DFT results

Task: estimate the MACE-MPA-0 (machine-learned potential) result for AgTa (space group Cmmm, orthorhombic).
Answer: volume 17.5 Å³/atom

Task: estimate the PBE result for ScLiSTe (space group Pmm2, orthorhombic) (under biaxial strain of -3% in the (001) plane).
Answer: volume 21.9 Å³/atom

Task: estimate the PBEsol result for In₂ZnSiO₆ (space group R3̄, rhombohedral) (under biaxial strain of +3% in the (0001) plane).
Answer: volume 11.0 Å³/atom

Q: What does PBEsol give for fluorite-type SiO2 (space group Fm-3m)?
A: The volume is 7.8 Å³/atom.
When SiO2 (P3221) is measured, the volume is 12.55 Å³/atom (diffraction).

Q: What does PET-OMat-S (machine-learned potential) give for Sn₃Si (space group P3m1, trigonal)?
A: The volume is 32.3 Å³/atom.

Q: What does LDA give for GaInN₂ (space group P4̄m2, tetragonal)?
A: The volume is 13.0 Å³/atom.

Q: What does PBEsol give for In₂Ag₂Au₃Si₃ (space group Pm, monoclinic)?
A: The volume is 18.6 Å³/atom.

Task: estimate the PBE+U result for VCsOF₄ (space group Pnma, orthorhombic).
Answer: volume 18.9 Å³/atom
Experiment gives it a volume of 17.43 Å³/atom (diffraction).

Q: What does PBE give for A15 AlNb₃ (+1% [110] uniaxial strain) (remark: doubtful: the cells may differ in a second way, such as a distortion that only some of them made, so their differences needn't come from the stated change)?
A: The volume is 17.5 Å³/atom.

Q: What does SevenNet-0 (machine-learned potential) give for Sn₃GeSi₂N₈ (space group Pm, monoclinic)?
A: The volume is 14.1 Å³/atom.

Task: estimate the PBE+D2 result for InPd₂Ni (space group F4̄3m, cubic) (at p = 6 GPa).
Answer: volume 14.7 Å³/atom

Task: estimate the PBEsol result for 2H-AlCuO₂ (-3% [0001] uniaxial strain).
Answer: volume 9.8 Å³/atom
In the lab, unstrained AlCuO2 (P63/mmc) shows a volume of 9.99 Å³/atom (diffraction).

Q: What does r2SCAN give for NbO₂ (space group I4₁/a, tetragonal) (-1.6% [001] uniaxial strain)?
A: The volume is 11.7 Å³/atom.

Q: What does vdW-DF-C09 give for WTaN₂ (space group P3m1, trigonal)?
A: The volume is 12.3 Å³/atom.

Task: estimate the EAM (force field) result for eta2-CuAl (+3% [001] uniaxial strain).
Answer: volume 13.6 Å³/atom
Experiment gives unstrained CuAl (C2/m) a volume of 14.03 Å³/atom (diffraction).

Task: estimate the MACE-MPA-0 (machine-learned potential) result for Ru₃IrO₈ (space group Cmmm, orthorhombic).
Answer: volume 11.0 Å³/atom

Task: estimate the PET-MAD-S 1.6+D3(BJ) (machine-learned potential) result for cubic AlN (space group F4̄3m, cubic).
Answer: volume 10.3 Å³/atom
As measured, AlN (P63mc) has a volume of 10.43 Å³/atom (diffraction).

Q: What does PET-OMAD-S+D3(BJ) (machine-learned potential) give for Sn₃N₄ (space group I4̄3d, cubic)?
A: The volume is 14.3 Å³/atom.

Q: What does PET-OMat-S (machine-learned potential) give for Nb2W2Mo (space group Cm) (-1.5% biaxial strain in the (001) plane)?
A: The volume is 16.6 Å³/atom.

Task: estimate the PET-OMAD-S (machine-learned potential) result for BeGeCTe (space group I2₁2₁2₁, orthorhombic).
Answer: volume 16.6 Å³/atom

Q: What does PBEsol+D3(BJ)+U give for CdZnTe₂ (space group P4̄m2, tetragonal) (under biaxial strain of +1.2% in the (001) plane)?
A: The volume is 29.9 Å³/atom.

Q: What does optB88-vdW give for SnGe₃S₂Se₂ (space group Pm, monoclinic)?
A: The volume is 24.8 Å³/atom.

Q: What does PET-MAD-S 1.6 (machine-learned potential) give for SnCuAg₂ (space group P2₁/m, monoclinic) (under biaxial strain of +3% in the (001) plane)?
A: The volume is 17.5 Å³/atom.

Q: What does PBEsol give for Si4CSn3 (space group Pm) (+1% uniaxial strain along [010])?
A: The volume is 21.7 Å³/atom.